First-principles data

| formula | space group | system | theory | remark | result | experimental value |
|---|---|---|---|---|---|---|
| anti-Ruddlesden-Popper Ca4Sb2O | - | - | RPBE | - | formation energy from the elements -1.7 eV atom⁻¹ | - |
| ZrTaN2 | P3m1, No. 156 | - | PBE | - | mass per unit volume 8.741 g cm⁻³; mean nearest-neighbour (NN) spacing 2.041 Å; unit-cell parameter a 3.322 Å; cell parameter along the c axis 5.967 Å; average distance from the Zr site to its 4 nearest neighbors 2.163 Å | - |
| Sn5Si3 | P-43m | - | r²SCAN | - | min. optical phonon freq. at Γ (imag. as negative) 55.11 cm-1 | - |
| Sn6C5Ge | P3m1 | at 8 GPa | LDA | - | DOS near EF (about ±0.4 eV) 0.155 states/eV per atom | - |
| PdTiSi2 | Pmc21, No. 26 | +0.5% biaxial strain in the (100) plane | LDA (VWN) | - | DOS near EF (about ±0.2 eV) 0.435 states/eV per atom | - |
| ScTiN2 | P4/mmm | - | PBEsol | - | min. optical phonon freq. at Γ (imag. as negative) 281.4 cm-1 | - |
| MoHfO5 | Pm, No. 6 | at 2.5 GPa | r²SCAN | - | mean atomic volume 13 Å³/atom | - |
| lanthanum tantalate (LaTaO4) | P2/c, No. 13 | -1% uniaxial strain along [001] | r2SCAN+rVV10 | - | mean atomic volume 14 Å³/atom | unstrained LaTaO4 (Cmc21): volume = 13.72 Å³/atom (diffraction) |
| NbV2TiO8 | Cmmm, No. 65 | - | PBEsol | - | DOS near EF (about ±0.4 eV) 0.447 states/eV per atom; spin polarization around the Fermi energy 84.67 %; largest atomic spin magnetic moment 1.020 μB | - |
| NiRuGe4 | R-3m, No. 166 | - | r²SCAN | - | unit-cell parameter a 4.063 Å; cell parameter along the c axis 20.20 Å; mass per unit volume 7.768 g cm⁻³; mean nearest-neighbour (NN) spacing 2.472 Å; shortest Ni nearest-neighbour distance 2.449 Å; distance from nickel to the furthest atom in its first coordination sphere 2.484 Å | - |
| NbTi3Si2Ge2 | Pmmm | - | r²SCAN | - | mass per unit volume 5.837 g cm⁻³; mean nearest-neighbour (NN) spacing 2.607 Å; unit-cell parameter a 3.638 Å; b-axis lattice constant 4.559 Å; cell parameter along the c axis 7.512 Å; average distance from the Nb site to its 12 nearest neighbors 2.839 Å | - |
| AlGaIn2As4 | P-42m, No. 111 | - | AM05 | - | calculated lowest direct band-gap energy E_dir 0.247 eV | - |
| ordered Sn0.125Si0.875C | P3m1, No. 156 | - | WC | - | calculated lowest direct band-gap energy E_dir 2.406 eV | - |
| InLiF4 | R-3m, No. 166 | - | r2SCAN+D3(BJ) | - | calculated Eg 4.6 eV | - |
| TiGeSi4N8 | F-43m, No. 216 | - | PET-MAD-S 1.6+D3(BJ) (machine-learned potential) | without LO-TO splitting | maximum zone-center phonon frequency (no LO-TO splitting) 980 cm-1 | - |
| FeGeSi | Fmmm, No. 69 | +3% biaxial strain in the (001) plane | LDA | - | calculated Eg 0.0 eV | - |
| Ni2IrFe | Pmm2, No. 25 | - | PBE | - | distance from iridium to the furthest atom in its first coordination sphere 2.665 Å | - |
| Si2SbAsTe5 | P3m1, No. 156 | P3m1 order with 20% unlike pairs | rev-vdW-DF2 | - | mean atomic volume 28 Å³/atom | - |
| chlorine trifluoride (ClF3) | Cmc21, No. 36 | - | LDA | - | reciprocal of the direction-averaged inverse hole effective mass 2.299 m_0 | - |
| pyrochlore lanthanum dititanate | Fd-3m, No. 227 | +2% biaxial strain in the (001) plane | MACE-MPA-0 (machine-learned potential) | - | strain energy 9.501 meV per atom; mean in-plane stress σ∥ (positive = tensile) 5.701 GPa | - |
| titanium tribromide (TiBr3) | - | nanosheet | PBE | - | largest atomic spin magnetic moment 0.876 μB | - |
| AlB2-type YB2 | P6/mmm | - | PET-OMAD-S (machine-learned potential) | - | mean atomic volume 12 Å³/atom | volume = 12.12 Å³/atom (diffraction) |
| HgGa2 | I4/mcm | on the lattice of AuGa2 | PBEsol | - | DOS near EF (about ±0.2 eV) 0.358 states/eV per atom | - |
| AlIn2As3 | P3m1, No. 156 | - | PBEsol | - | elastic Debye temperature θD 272.4 K | - |